Computed values

formula	space group	case	functional	remark	bulk modulus [GPa]	observed
trigonal Sn6NiCo2	P-3m1	-	SevenNet-0 (machine-learned potential)	-	91	-
Pb3C2Ge	I-4m2	-	DFT (PBE)	-	55	-
wurtzite GaAs	P63mc	-	GFN1-xTB (tight binding)	-	55	GaAs (zincblende, F-43m): bulk modulus 74.8 GPa
tetragonal NbHfSr2O6	P4/mmm	-	MACE-MPA-0 (machine-learned potential)	-	162	-
zinc-blende GaN	F-43m	-	MACE-MPA-0 (machine-learned potential)	-	153	GaN (P63mc): bulk modulus 202.4 GPa (experimental value quoted from Tsuchiya et al.)
Sn2Si4CGe5	P3m1	-	PET-OMat-S (machine-learned potential)	-	64	-
CsCl-type RhMg	-	-	DFT (PBE)	-	117	-
rock salt HfN	-	-	LAK	-	277	bulk modulus 306 GPa (rock salt)
wurtzite SiGe	P63mc	-	optB88-vdW	-	71	-
orthorhombic Ti2PbCaO6	Pmm2	-	SevenNet-0 (machine-learned potential)	doubtful: it relaxed to a cell whose proportions differ from the given one's by over 8%	66	-
Ti3InC	Pm-3m	on the lattice of Sc3InC	MACE-MPA-0 (machine-learned potential)	-	54	-
tetragonal NiRuTiSi2	I-4m2	-	PET-OMat-S (machine-learned potential)	-	175	-
Pd2Au3Ag2Si3	P2/m	-	PET-OMat-S (machine-learned potential)	-	114	-
LaTe	Pm-3m	-	PET-MAD-S 1.6 (machine-learned potential)	-	53	LaTe (Fm-3m): bulk modulus 60.6 GPa
tetragonal SnCuO2	P4mm	-	PBE+D3(BJ)	-	40	-
trigonal AlGaInAs3	P3m1	-	optB88-vdW	-	57	-